{"formula": "Sn3C2Ge", "sg": "P3m1", "case": "(11-20) surface, 5.6 Å film", "xc": "PBEsol", "computed band gap [eV]": 0.00}
{"formula": "monoclinic NbW2Si6 (niobium tungsten silicide)", "sg": "C2/m", "case": "(0 0 1) surface plane, 9.0 Å film", "xc": "PET-OMAD-S (machine-learned potential)", "surface energy [J/m2]": 2.72}
{"formula": "orthorhombic SnSiO4", "sg": "Cmmm", "case": "(0 1 0) surface plane, 6.4 Å film", "xc": "r²SCAN", "electron affinity [eV]": 5.54}
{"formula": "NiPdGe2", "sg": "Pmn21", "case": "(100) surface, 7.0 Å film", "xc": "MACE-MPA-0 (machine-learned potential)", "surface energy [J/m2]": 1.15}
{"formula": "orthorhombic Ni2AuSn intermetallic", "sg": "Cmcm", "case": "(0 0 1) surface plane, 6.5 Å film", "xc": "PBEsol", "density of states within about 0.2 eV of the Fermi level [states/eV per atom]": 0.662}
{"formula": "monoclinic TaNb3PN3", "sg": "Pm", "xc": "r²SCAN", "formation energy [eV/atom]": -1.05}
{"formula": "orthorhombic Ti2CuAl intermetallic", "sg": "Pmmm", "case": "neutral antisite Al on the Cu sublattice (Al_Cu), 32-atom cell, from the pure elements", "xc": "r²SCAN", "remark": "doubtful: it includes the strain energy of another functional's geometry", "formation energy [eV]": -0.67}
{"formula": "Pd2Pt4Ge3", "sg": "Amm2", "xc": "PET-OMAD-S (machine-learned potential)", "volume [Å³/atom]": 14.9}
{"formula": "GaN (gallium nitride)", "case": "(110)-oriented film, about 8 Å thick, with Al for the outermost Ga", "xc": "PBE", "computed smallest direct gap [eV]": 1.844}
{"formula": "rhombohedral IrCo6 intermetallic", "sg": "R-3", "case": "(10-11) surface plane, 4.2 Å film", "xc": "PBEsol", "work function [eV]": 4.41}
{"formula": "rhombohedral Cs4SnGeI12", "sg": "R-3m", "xc": "PBEsol", "formation energy [eV/atom]": -1.08}
{"formula": "orthorhombic Ba2CuH6 (barium copper hydride)", "sg": "Cmce", "case": "O on the H site (O_H) (site 3 of 3), 8.33% O", "xc": "PBEsol", "density of states within about 0.4 eV of the Fermi level [states/eV per atom]": 0.162}
{"formula": "Mo3Sb7", "sg": "Im-3m", "case": "As substituting for Sb (7-fold site), 1 in 28", "xc": "PBE", "substitution energy [eV]": -0.11}
{"formula": "orthorhombic Li2PdO2 (lithium palladium oxide)", "sg": "Immm", "case": "neutral Pd monovacancy (V_Pd), 45-atom cell", "xc": "optB88-vdW", "remark": "doubtful: the moment doesn't fit the electron count, so bands are partly filled on this k-mesh", "net spin moment of the cell [μB]": 1.722, "largest spin moment on one atom [μB]": 0.275}
{"formula": "triclinic MgZn2O3 (magnesium zinc oxide)", "sg": "P1", "case": "neutral O monovacancy (V_O) (site 2 of 6), 24-atom cell, from the pure elements", "xc": "PBE", "formation energy [eV]": 4.08}
{"formula": "B20 NiSi", "sg": "P213", "case": "(001) surface, 4.5 Å film", "xc": "LDA", "work function [eV]": 4.88, "observed": "NiSi (Pnma): work function 4.82 eV"}
{"formula": "cubic ZrN", "case": "(1 1 0) surface plane, 8.0 Å film", "xc": "PBEsol", "density of states within about 0.2 eV of the Fermi level [states/eV per atom]": 0.516}
{"formula": "monoclinic Pd4SiGe3", "sg": "P2_1/m", "xc": "r²SCAN", "volume [Å³/atom]": 15.8}
{"formula": "tetragonal SrPbTi2O6 (strontium lead titanium oxide)", "sg": "I4mm", "case": "Hf on the Ti site (Hf_Ti), 1 in 6", "xc": "optB88-vdW", "computed widest gap near the Fermi level [eV]": 2.002, "computed gap between filled and empty levels [eV]": 2.002, "observed": "Pb0.5Sr0.5TiO3 (alloy): optical gap 3.55 eV (film)"}
{"formula": "orthorhombic ZrPtSi2 (zirconium platinum silicide)", "sg": "Pmn2_1", "case": "(1 0 0) surface plane, 6.1 Å film", "xc": "PW91", "remark": "doubtful: it includes the strain energy of another functional's geometry", "surface energy [J/m2]": 1.24}
{"formula": "orthorhombic YScInN3 (yttrium scandium indium nitride)", "sg": "Imm2", "xc": "PBE", "lattice constant a [Å]": 3.337, "lattice constant b [Å]": 4.734, "lattice constant c [Å]": 9.914, "density [g/cm³]": 6.163, "mean distance to the nearest neighbour [Å]": 2.304, "shortest distance between two atoms [Å]": 2.262}
{"formula": "cubic MnPtAs (manganese platinum arsenide)", "sg": "F-43m", "case": "(1 1 0) surface plane, 6.3 Å film", "xc": "PBEsol", "net magnetic moment [μB/atom]": 1.34}
{"formula": "cubic ZrPtGe (zirconium platinum germanide)", "sg": "F-43m", "case": "(1 1 0) surface plane, 6.5 Å film", "xc": "r²SCAN", "work function [eV]": 4.04}
{"formula": "hexagonal CaCoAuAl9 intermetallic", "sg": "P-6m2", "case": "neutral Co interstitial (Co_i), 24-atom cell", "xc": "PBEsol", "largest shift of a host atom [Å]": 0.715}
{"formula": "orthorhombic TaMo intermetallic", "sg": "Cmmm", "case": "Mn on the Mo site (Mn_Mo), 25% Mn", "xc": "optB88-vdW", "density of states within about 0.4 eV of the Fermi level [states/eV per atom]": 0.712}
{"formula": "ZrSn3Se3S5", "sg": "P1", "xc": "PET-MAD-S 1.6+D3(BJ) (machine-learned potential)", "bulk modulus [GPa]": 36}
{"formula": "GaP (gallium phosphide)", "case": "(1 1 0) surface plane, 9.6 Å film", "xc": "PBEsol", "ionization energy [eV]": 5.33, "observed": "ionisation energy 6.01 eV ((110) face)"}
{"formula": "trigonal Si5C3Ge2", "sg": "P3m1", "case": "neutral antisite Si on the C sublattice (Si_C) (site 2 of 3), 30-atom cell", "xc": "PBE", "density of states within about 0.4 eV of the Fermi level [states/eV per atom]": 0.231}
{"formula": "tetragonal NaSn5 intermetallic", "sg": "P-42_1m", "case": "Cd on the Na site (Cd_Na), 1 in 4", "xc": "PBEsol", "density of states within about 0.4 eV of the Fermi level [states/eV per atom]": 0.292}
{"formula": "orthorhombic TiSi (titanium silicide)", "sg": "Cmmm", "xc": "PBEsol", "volume [Å³/atom]": 14.1}
{"formula": "rhombohedral GaAl3PAs3", "sg": "R3m", "case": "(11-20) surface plane, 6.0 Å film", "xc": "PBE+D3(BJ)", "remark": "doubtful: it includes the strain energy of another functional's geometry", "surface energy [J/m2]": 1.03}
{"formula": "rhombohedral Li2TaNbO6 (lithium tantalum niobium oxide)", "sg": "R-3", "xc": "SevenNet-l3i5+D3(BJ) (machine-learned potential)", "elastic constant C44 [GPa]": 90.77, "Poisson's ratio (Hill average)": 0.257, "longitudinal speed of sound in a polycrystal [km/s]": 6.527, "transverse speed of sound in a polycrystal [km/s]": 3.734, "elastic Debye temperature [K]": 559.1}